Hf2ZrO6 (Imma), temperature: 300; DFT (r2SCAN); max. principal κL (300 K, BTE, r2SCAN) 15.49 W m-1 K-1; lattice contribution to the thermal conductivity at 300 K (directional average, single isotope per element, r2SCAN + BTE) 12.06 W m-1 K-1; Γ_4ph/Γ_total of heat-carrying phonons at 300 K (r2SCAN, BTE) 7.9 %; r2SCAN BTE mean free path Λ50 at 50% thermal conductivity accumulation at 300 K 36.0 nm; κ_lat along the a axis at 300 K from the phonon Boltzmann equation in r2SCAN 14.95 W m-1 K-1; r2SCAN lattice thermal conductivity κL in the b direction at 300 K from the phonon Boltzmann equation 15.49 W m-1 K-1
hexagonal MgO (P63/mmc, #194); DFT (r2SCAN); volume per atom 9 Å³/atom [experimental value: MgO (Fm-3m): volume = 9.35 Å³/atom (300 K, diffraction)]
Sc2NbCO2 (I4/mmm); a learned potential, on a structure that the potential relaxed and DFT didn't; V_MLIP (MLIP-relaxed geometry, not DFT-relaxed) 11.06 Å³/atom; MLIP formation energy (MLIP-relaxed structure, no DFT relaxation) -2.329 eV/atom; energy relative to competing phases from a machine-learning potential, on a geometry optimized with the potential but not with DFT 203 meV per atom
Sr3LaTiNb3O12 (R-3m); DFT (r2SCAN); reflectance difference between polarizations at 633 nm 5 points; imaginary part of the interband dielectric function averaged over 800–2500 nm 3.8; spectrally averaged (700–1350 nm) volume-normalised absorption of a small nanosphere in water 35.3 μm² per μm³; spectrally averaged (400–700 nm) volume-normalised absorption of a small nanosphere in water 21.4 μm² per μm³
hexagonal Ag2PdO3 (P63cm, #185); DFT (r2SCAN); κ_lat along the a axis at 300 K from the phonon Boltzmann equation in r2SCAN 3.00 W m-1 K-1; r2SCAN lattice thermal conductivity κL in the b direction at 300 K from the phonon Boltzmann equation 3.00 W m-1 K-1; c-axis κ_lat at 300 K from first-principles Boltzmann transport (r²SCAN) 3.37 W m-1 K-1; r2SCAN BTE mean free path Λ50 at 50% thermal conductivity accumulation at 300 K 8.3 nm; lattice contribution to the thermal conductivity at 300 K (directional average, single isotope per element, r2SCAN + BTE) 3.23 W m-1 K-1; Γ_4ph/Γ_total of heat-carrying phonons at 300 K (r2SCAN, BTE) 12.9 %
rhombohedral LuV(BO3)2 (R-3, #148); hybrid DFT (HSE06); theoretical bandgap 3.4 eV
Fe8OsAl6Si9 (P-1); DFT (r2SCAN); theoretical bandgap 0.3 eV
CuPd3O4 (Cmmm); r2SCAN+U; density ρ 7.68 g cm⁻³; energy relative to competing phases 5 meV per atom; electronic DOS g(EF) 0.11 per eV per atom
FeTi4Ge2TaO16 (C2/m); r2SCAN+U, with PBEsol+U's ε∞; highest Γ-point phonon frequency including LO–TO splitting 846 cm⁻¹; Δn(0) 3.22
hexagonal BaHg5 (11-20) (P6/mmm, #191); DFT (r2SCAN); specific surface energy 0.3 J/m²
cubic Ta2O3F3 (I213, #199); DFT (r2SCAN); total magnetic moment per atom 0.1 μB/atom
trigonal YSnSbO6 (P312, #149); a learned potential, quasi-harmonic to first order, on a structure that the potential relaxed and DFT didn't; average linear thermal expansion coefficient at 300 K (machine-learning potential) 4.0 ppm/°C; mean αL (ML potential, 300–1000 K) 5.1 ppm/°C; mean Grüneisen constant at 300 K using a machine-learned force field 0.76; αV KT (300 K, ML potential) 1.80 MPa/K; a-axis CTE at 300 K (MLIP) 3.0 ppm/°C; MLIP-predicted axial thermal expansion coefficient αb at 300 K 3.0 ppm/°C
tetragonal YSc2Rh4Al (P4/mmm, #123); DFT (r2SCAN); shear elastic modulus 60 GPa; Young's modulus E 159 GPa
cubic Ti4RuOs3 (Im-3m, #229), spin-orbit: if heavy; the Boltzmann equation for a metal (r2SCAN, scaled by Ziman's formula, with PBEsol's spin-orbit correction); r2SCAN Ziman electron-phonon resistivity at 77 K, SOC-corrected where applicable 0.49 μΩ-cm
hexagonal LiTa2N3 (P63/mcm, #193); DFT (r2SCAN); bulk modulus B 258 GPa
rhombohedral Ba13La2Ti16O48 (R3m, #160); r2SCAN, for one domain at 0 K; unsigned longitudinal piezoelectric modulus d in the c direction 16.8 pC/N
Mg3ZnGe4As8 (P-4); r2SCAN+rVV10; total magnetic moment per atom 0.0 μB/atom
tetragonal Fe2NiPd (P4/mmm, #123); DFT (r2SCAN); shear elastic modulus 76 GPa; Young's modulus E 201 GPa
cubic SnV2O7 (Pa-3, #205); a fit to the RPA's screening (on r2SCAN's bands); inverse screening length 1.21 Å⁻¹
BaCaHgSb2 (Cmc21); r2SCAN+rVV10; total magnetic moment per atom 0.0 μB/atom
monoclinic La2ScAlO6 (P21/c, #14); DFT (r2SCAN); density ρ 6.12 g cm⁻³; energy relative to competing phases 17 meV per atom; E_coh 6.96 eV/atom
tetragonal TlAgGeTe3 (P4/mcc, #124); DFT (r2SCAN); volume per atom 34 Å³/atom
orthorhombic NaPrSnSe3 (Imm2, #44); r2SCAN+rVV10; E_form -1.4 eV/atom
reidite (ZrSiO4); DFT (r2SCAN); E_form -3.4 eV/atom [experimental value: ZrSiO4 (I41/amd): formation enthalpy = -2035 kJ/mol (powder, 298 K, oxide melt solution calorimetry)]
cubic Y2NiIr (Fm-3m, #225), spin-orbit: if heavy; the bands' velocities (r2SCAN, with PBEsol's spin-orbit correction); unscreened free-carrier plasma energy (r2SCAN meta-GGA, any SOC correction included) 5.13 eV
Ti2Ag5B2 (P-3m1); DFT (r2SCAN); E_form -0.3 eV/atom
NaBi2 (Cmmm); anisotropic Eliashberg theory in PBEsol; superconducting critical temperature Tc (anisotropic Migdal–Eliashberg) 3.3 K
orthorhombic BaSbSe2F (Pmn21, #31); r2SCAN+rVV10; theoretical bandgap 0.6 eV
orthorhombic MgSiN2 (Pna21, #33), temperature: 300; Boltzmann equation in PET-MAD, on a structure that the potential relaxed and DFT didn't; orientationally averaged κph at T = 300 K from the BTE with MLIP force constants 50.18 W m-1 K-1; κL along the highest-κL direction (BTE, MLIP, 300 K) 51.71 W m-1 K-1; smallest principal value of the MLIP-based BTE lattice thermal conductivity tensor at 300 K 47.62 W m-1 K-1; MLIP-based Boltzmann-transport lattice thermal conductivity anisotropy (highest/lowest direction) at 300 K 1.09; isotropic average of κl at 300 K in the absence of isotopic disorder (MLFF-based Boltzmann transport calculation) 52.36 W m-1 K-1; mean relative phonon linewidth at 300 K (BTE, machine-learning potential) 0.45 %
rhombohedral Sc3Ti4N8 (R-3m, #166); DFT (r2SCAN); shear elastic modulus 177 GPa; Young's modulus E 424 GPa
Ag2TeCl6 (P-31m); r2SCAN+rVV10; total magnetic moment per atom 0.0 μB/atom
monoclinic ordered Ga0.2Al0.8As (P21, #4); hybrid DFT (HSE06); total magnetic moment per atom 0.0 μB/atom